[DFT (PBEsol)] RbCdInCl₆ [P312] (remark: without LO-TO splitting): maximum zone-center phonon frequency (no LO-TO splitting) = 263 cm⁻¹
[DFT (r2SCAN)] ordered Hg₀.₅Cd₀.₅S₀.₅Te₀.₅ [R3m], +1% isotropic strain within the (0001) plane (remark: without LO-TO splitting): maximum zone-center phonon frequency (no LO-TO splitting) = 254 cm⁻¹
[EAM (force field)] tetrataenite (FeNi), pressurized to 8 GPa (remark: without LO-TO splitting): maximum zone-center phonon frequency (no LO-TO splitting) = 552 cm⁻¹
[MACE-MPA-0 (machine-learned potential)] CsHgCl3 [Pm-3m], on the lattice of CsPbCl3 (remark: without LO-TO splitting): maximum zone-center phonon frequency (no LO-TO splitting) = 103 cm⁻¹
[rev-vdW-DF2] 1T-HfS₂ (remark: without LO-TO splitting): maximum zone-center phonon frequency (no LO-TO splitting) = 328 cm⁻¹ [measured: highest zone-centre phonon = 336 cm⁻¹ (single crystal, Raman scattering)]
[PET-MAD-S 1.6 (machine-learned potential)] CuTi₄Al₅ [P4/mmm] (remark: without LO-TO splitting): maximum zone-center phonon frequency (no LO-TO splitting) = 327 cm⁻¹
[HSE06+D3(BJ)] C₁₀H₆N₄O₄ [Fmmm], pressurized to 0.5 GPa (remark: without LO-TO splitting): maximum zone-center phonon frequency (no LO-TO splitting) = 3245 cm⁻¹
[SevenNet-l3i5 (machine-learned potential)] Ba2SrIrSe6 [Fm-3m] (remark: without LO-TO splitting): maximum zone-center phonon frequency (no LO-TO splitting) = 240 cm⁻¹
[MACE-MPA-0 (machine-learned potential)] In₂SnS₄ [Cmcm] (remark: without LO-TO splitting): maximum zone-center phonon frequency (no LO-TO splitting) = 282 cm⁻¹
[GAM] Sr₅PbS₆ [P3̄1m] (remark: without LO-TO splitting): maximum zone-center phonon frequency (no LO-TO splitting) = 242 cm⁻¹
[MACE-MPA-0+D3(BJ) (machine-learned potential)] Mg₂CuGaSe₄ [I4̄] (remark: without LO-TO splitting): maximum zone-center phonon frequency (no LO-TO splitting) = 285 cm⁻¹
[PET-OMat-S (machine-learned potential)] ordered Mg₀.₂₅Zn₀.₇₅S₀.₂₅Te₀.₇₅ [Amm2] (remark: without LO-TO splitting): maximum zone-center phonon frequency (no LO-TO splitting) = 293 cm⁻¹
[DFT (PBEsol)] PtCuPTe₂ [Cmc2₁] (remark: without LO-TO splitting): maximum zone-center phonon frequency (no LO-TO splitting) = 351 cm⁻¹
[MACE-MPA-0 (machine-learned potential)] Ru₂RhCo₄Ni [P4/mmm] (remark: without LO-TO splitting): maximum zone-center phonon frequency (no LO-TO splitting) = 226 cm⁻¹
[hybrid DFT (HSE06)] Hg₇Ag₂ [P3̄1m] (remark: without LO-TO splitting): maximum zone-center phonon frequency (no LO-TO splitting) = 82 cm⁻¹
[MACE-MPA-0 (machine-learned potential)] AgCu₃Sn₃ [I4mm] (remark: without LO-TO splitting): maximum zone-center phonon frequency (no LO-TO splitting) = 153 cm⁻¹
[PET-OMat-S (machine-learned potential)] Zn₂Co₂CuO₅ [Amm2] (remark: without LO-TO splitting): maximum zone-center phonon frequency (no LO-TO splitting) = 726 cm⁻¹
[MACE-MPA-0 (machine-learned potential)] ScRh₄Ga₃ [R3̄m] (remark: without LO-TO splitting): maximum zone-center phonon frequency (no LO-TO splitting) = 248 cm⁻¹
[DFT (PBEsol)] Zn3PdGa2Al3 [P-62m] (remark: without LO-TO splitting): maximum zone-center phonon frequency (no LO-TO splitting) = 281 cm⁻¹
[DFT (PBEsol)] TiMn4In [F-43m] (remark: without LO-TO splitting): maximum zone-center phonon frequency (no LO-TO splitting) = 344 cm⁻¹
[SevenNet-0 (machine-learned potential)] NiO [Fm3̄m] (remark: not the ground state; without LO-TO splitting): maximum zone-center phonon frequency (no LO-TO splitting) = 241 cm⁻¹ [measured: highest zone-centre phonon = 399 cm⁻¹ (at room temperature, by infrared reflectivity, on a single crystal)]
[DFT (PBEsol)] ZrNi₄S₄ [I4̄2m] (remark: without LO-TO splitting): maximum zone-center phonon frequency (no LO-TO splitting) = 471 cm⁻¹
[DFT (PBEsol)] TiAg₂Al [Fm3̄m] (remark: without LO-TO splitting): maximum zone-center phonon frequency (no LO-TO splitting) = 232 cm⁻¹
[PET-MAD-S 1.6+D3(BJ) (machine-learned potential)] SbN₂F₅ [Immm] (remark: without LO-TO splitting): maximum zone-center phonon frequency (no LO-TO splitting) = 2422 cm⁻¹
[DFT (r2SCAN)] InGeP [Cm] (remark: without LO-TO splitting): maximum zone-center phonon frequency (no LO-TO splitting) = 298 cm⁻¹
[HSE06+D3] rhombohedral S (remark: without LO-TO splitting): maximum zone-center phonon frequency (no LO-TO splitting) = 498 cm⁻¹ [measured: highest zone-centre phonon = 471 cm⁻¹ (183 K, Raman)]
[MEAM (force field)] Fe4Ni5 [I4/mmm] (remark: without LO-TO splitting): maximum zone-center phonon frequency (no LO-TO splitting) = 269 cm⁻¹
[PET-OMat-S (machine-learned potential)] Ta₈Si [I4/mmm] (remark: without LO-TO splitting): maximum zone-center phonon frequency (no LO-TO splitting) = 287 cm⁻¹
[DFT (PBEsol)] Mo₄Cu₃ [Fmmm] (remark: without LO-TO splitting): maximum zone-center phonon frequency (no LO-TO splitting) = 261 cm⁻¹
[MACE-MPA-0+D3(BJ) (machine-learned potential)] ScBi3Sb2Se9 [P3m1] (remark: without LO-TO splitting): maximum zone-center phonon frequency (no LO-TO splitting) = 251 cm⁻¹
[DFT (r2SCAN)] CoAgAl₆ [R3̄] (remark: without LO-TO splitting): maximum zone-center phonon frequency (no LO-TO splitting) = 395 cm⁻¹
[r2SCAN+D3(BJ)] C₄H₉Cl₂F₃O₃PTeSb [P2₁/c] (remark: without LO-TO splitting): maximum zone-center phonon frequency (no LO-TO splitting) = 3175 cm⁻¹